Computed values

Compound  Symmetry  Case  Method  Remark  Result  measured
ordered PtI0.5Br1.5  P1, triclinic  -  DD-RSH-CAM  -  calculated E_gap 2.88 eV  -
Al-Cd compound AlCd  P-6m2, hexagonal  1/1 SL  HSE06  -  V/N 20.2 Å^3/atom  -
K4SiCN4  C2/m, monoclinic  -  PBEsol  without LO-TO splitting  highest Γ-point phonon frequency 1943 1/cm  -
Fe-Co-Mn compound FeCo3Mn4  Im-3m, cubic  -  r2SCAN+rVV10  doubtful  magnetic moment 1.89 μ_B/atom  -
ordered AlP0.4As0.4Sb0.2  R3m, rhombohedral  -  r2SCAN+SOC  -  calculated smallest direct gap 1.026 eV  -
LiO2  Immm  -  HSE06  doubtful  calculated E_gap 0.94 eV  -
Mn2N (manganese nitride)  P6_3/mmc, hexagonal  (0001) in-plane biaxial strain of +1.2%  HSE12s  without LO-TO splitting  highest Γ-point phonon frequency 644 1/cm  -
NaBaSF  P4/nmm, tetragonal  under uniaxial strain of +3.6% in the [001] direction  r2SCAN  -  a 4.274 Å; c-axis length 10.03 Å; density ρ 3.830 g/cm^3; mean nearest-neighbour distance 2.715 Å; shortest Ba–neighbor distance in the first coordination shell 2.651 Å; longest Ba–neighbour distance in the first coordination sphere 2.651 Å  -
SrMgAg2Al2  C2/m  -  HSE06  -  calculated E_gap 0.00 eV  -
rhombohedral KNbO3  R3m, rhombohedral  (11-20) in-plane biaxial strain of +2%  PET-OMat-S (machine-learned potential)  -  V/N 14.1 Å^3/atom  unstrained KNbO3 (P4mm): volume = 12.98 Å³/atom (diffraction)
Cs2TiBr6  Fm-3m  on the lattice of Cs2ZrBr6  r2SCAN  -  lowest q = 0 optical phonon frequency ν_opt (minus sign if imaginary) 32.89 1/cm; ε_∞ (isotropic average) 3.371; mean long-wavelength refractive index 1.836; birefringence (n_e − n_o) 0.000  -
IrO2 (iridium oxide)  P4_2/mnm, tetragonal  [100], [001] shear strain component = +3.38%  r2SCAN  -  mean nearest-neighbour distance 1.959 Å; shortest O–neighbor distance in the first coordination shell 1.959 Å; longest O–neighbour distance in the first coordination sphere 2.002 Å  -
MnGa2S4  I-4  -  HSE06  -  a 5.511 Å; c-axis length 10.28 Å; density ρ 3.432 g/cm^3; mean nearest-neighbour distance 2.309 Å; average distance between S and its 3 nearest neighbours 2.340 Å  a = 5.46 Å (single crystal, X-ray diffraction); MnGa2S4 (α, C2/c): density = 3.6 g/cm³ (X-ray density)
InAl7N5AsP2  Pm, monoclinic  under uniaxial strain of -2% in the [010] direction  PET-OMAD-S (machine-learned potential)  -  lowest q = 0 optical phonon frequency ν_opt (minus sign if imaginary) 73.08 1/cm  -
CaS3  Aea2  -1.5% biaxial strain in the (001) plane  PBE0  -  calculated E_gap 2.62 eV  -
Fe2Pd3Cu  P4/mmm  -  WC  -  electronic DOS in a window of about ±0.2 eV centered on the Fermi energy 0.699 states/eV per atom; degree of spin polarisation around E_F -55.26 %; maximum site-projected spin moment 3.018 μ_B  -
CoPdSi2  Pmc21  -  r2SCAN  -  density ρ 7.060 g/cm^3; mean nearest-neighbour distance 2.296 Å; a 3.267 Å; b 6.001 Å; c-axis length 5.315 Å; average distance from the Co site to its 10 nearest neighbors 2.502 Å  -
Lu-Au-Zn compound Lu2AuZn  Pm, monoclinic  -  MACE-MPA-0 (machine-learned potential)  -  lowest q = 0 optical phonon frequency ν_opt (minus sign if imaginary) 52.60 1/cm  -
Mg6BeSe3Te4  R3m, rhombohedral  -  PBEsol  -  formation energy per atom -0.89 eV atom⁻¹  -
Pd-Pt-Au compound Pd2PtAu  P4/mmm, tetragonal  using the Pd2CoAu cell parameters  r2SCAN  without LO-TO splitting  highest Γ-point phonon frequency 225 1/cm  -
RbNa2AuO2 (rubidium sodium gold oxide)  Pnnm, orthorhombic  -  HSE06  without LO-TO splitting  highest Γ-point phonon frequency 616 1/cm  -
Mn-Fe compound MnFe2  Cmcm, orthorhombic  (100) in-plane biaxial strain of -2.4%  HSE06  -  electronic DOS in a window of about ±0.2 eV centered on the Fermi energy 0.710 states/eV per atom; E_strain 24.89 meV per atom; mean biaxial stress (tension positive) -16.77 GPa  -
Ag-Pd-Ni compound Ag3PdNi  P2/m, monoclinic  pressure: 8 GPa  HSE06  doubtful  V/N 15.1 Å^3/atom  -
ordered Cd0.75Zn0.25S0.75Te0.25  P3m1, trigonal  +3% equibiaxial strain in (0001), other strain components zero  PBE0  -  calculated smallest direct gap 1.306 eV  -